| Formula | Space group | Case | Method | Remark | Result | experimental value |
|---|---|---|---|---|---|---|
| Nb5Al2C3 | R-3m | +2.25% biaxial strain in the (0001) plane | GGA-PBEsol | doubtful | energy relative to the unstrained structure 15.48 meV per atom | - |
| PbAl2ZrO6 | P4/mmm | - | MACE-MPA-0 (machine-learned potential) | - | atomic volume 11 Å³ per atom | - |
| trigonal CoNi₂Si₆ | P3̄m1 | - | GGA-PBE | - | DOS within ~0.2 eV of E_F 0.169 states/eV per atom | - |
| Li2Mn3GaO8 | R-3m | at 8 GPa | GGA-PBEsol | - | net magnetic moment μ 0.6 Bohr magnetons per atom | - |
| rhombohedral ordered Mg₀.₆Zn₀.₄O | R3̄m | uniaxial [0001] strain of -1.5% | GGA-PBEsol | - | atomic volume 9 Å³ per atom | - |
| tetragonal Lu₄Co₃Al₁₆ | P4/mmm | - | GGA-PBE | - | atomic volume 17 Å³ per atom | - |
| germanium-II | - | - | PET-OMat-S (machine-learned potential) | - | atomic volume 19 Å³ per atom | Ge (Fd-3m): volume = 22.64 Å³/atom (298 K, diffraction) |
| orthorhombic Cs₂Te₃ | Cmc2₁ | - | DFT-LDA | doubtful: it includes the strain energy of another functional's geometry | enthalpy of formation -0.8 eV per atom | - |
| orthorhombic ordered SrHf₀.₅Ti₀.₅O₃ | Amm2 | uniaxial [100] strain of -2.4% | GGA-PBEsol | doubtful | electron band mass 2.24 m0 | - |
| Pt2TiCu9 | P4/mmm | - | PW91 | - | atomic volume 13 Å³ per atom | - |
| hexagonal WTaSe₂Te₂ | P6̄m2 | - | rev-vdW-DF2 | - | atomic volume 24 Å³ per atom | - |
| Sn2GeSi | P-4m2 | -0.5% uniaxial strain along [110] | LAK | - | computed bandgap energy 0.3 eV | - |
| In3Se2S | Cm | +2% biaxial strain in the (100) plane | DFT-LDA | doubtful: the gap is so narrow that the bands may be inverted | hole conductivity effective mass (directional harmonic mean) 0.101 m0 | - |
| rhombohedral ordered GeS₁.₇₅Se₀.₂₅ | R3m | - | BLYP | - | atomic volume 23 Å³ per atom | - |
| hexagonal lanthanum chloride | - | (0001)-plane biaxial strain: +3.6% | revPBE+D3(BJ) | - | atomic volume 27 Å³ per atom | - |
| rhombohedral Hg₂AsCl | R3m | - | DFT-LDA | - | DOS within ~0.2 eV of E_F 0.167 states/eV per atom | - |
| Ba2ScTaO6 | Pmm2 | -1% biaxial strain in the (010) plane | RPBE | - | computed direct band gap 1.294 eV | unstrained Ba2ScTaO6 (Fm-3m): band gap = 4.66 eV (powder, diffuse reflectance) |
| rhombohedral ordered In₀.₅Ga₀.₅P₀.₅As₀.₅ | R3m | (0001)-plane biaxial strain: -0.75% | MACE-MPA-0 (machine-learned potential) | - | minimum optical phonon frequency ω_min at the Γ point (imaginary modes negative) 57.72 cm-1 | - |
| Fe2CoPt2Ru3 | Pmm2 | on the lattice of Fe2CoPt2Ni3 | PW91 | - | DOS within ~0.2 eV of E_F 1.205 states/eV per atom; spin polarisation of the electronic states near the Fermi level 4.48 %; max. atomic spin moment m_s 2.454 μ_B | - |
| orthorhombic Ni₂AuSn | Cmcm | uniaxial [100] strain of -2.4% | GGA-PBE | - | computed bandgap energy 0.0 eV | - |
| hexagonal Mn₆SnBi | P6̄m2 | (112̄0)-plane biaxial strain: -3% | GGA-PBE | - | max. atomic spin moment m_s 1.735 μ_B; energy relative to the unstrained structure 21.46 meV per atom; average of the two in-plane principal stresses (tension taken as positive) -8.368 GPa | - |
| monoclinic PtNi₇Ge₂Si₆ | Pm | (010)-plane biaxial strain: -1.2% | MACE-MPA-0 (machine-learned potential) | - | energy relative to the unstrained structure 1.586 meV per atom; average of the two in-plane principal stresses (tension taken as positive) -1.652 GPa | - |
| RuCu | P-6m2 | - | PET-OMat-S (machine-learned potential) | - | atomic volume 13 Å³ per atom | - |
| In2Co3Ni3C2 | P-4m2 | - | PET-OMat-S (machine-learned potential) | - | minimum optical phonon frequency ω_min at the Γ point (imaginary modes negative) 71.46 cm-1 | - |